Simulation summary

According to RPBE+D3, a (101)-oriented film of copper monoxide (CuO) (with a thickness of about 10 Å) has a computed band gap of 0.00 eV.

Experimentally, bulk As2 S1 Se2 (amorphous) has an optical gap of 1.62 eV (298 K, photon energy where absorption coefficient is about 8 cm-1, optical transmission). According to HSE06@PBE, a 2D sheet of As2 S1 Se2 (Cm, #8) (N = 2 layers) has a computed band gap of 1.41 eV.

At the DFT (LDA) level, a (110)-oriented film of Fe1 Ti1 (t ≈ 12 Å, outermost Fe atoms replaced with Cr) shows a computed band gap of 0.00 eV.

At the hybrid DFT (HSE06) level, the (0001) surface of WSiGe (P3212) (6.7 Å film) shows a computed band gap of 0.00 eV.

In the lab, bulk GaP (F-43m) shows a band gap of 2.24 eV (300 K). According to HSE06@PBE, cubic gallium monophosphide(110) surface (t$_{film}$ = 5.8 Å) has a computed band gap of 0.99 eV.

At the HSE06+D3(BJ) level, Bi2 S1 Sb2 Se3 Te2 (Pm, #6) shows a computed band gap of 0.89 eV.

According to PBE+D3(BJ), a 2D sheet of Se2 Te2 Ti1 Zr1 (Pm, #6) (N = 3 layers) has a computed band gap of 0.00 eV.

As measured, bulk Ni3S2 (R32) has a band gap of 0 eV (a metal, no gap). According to r2SCAN+rVV10, rhombohedral trinickel disulphide(0001) surface (t$_{film}$ = 14.0 Å) has a computed band gap of 0.00 eV.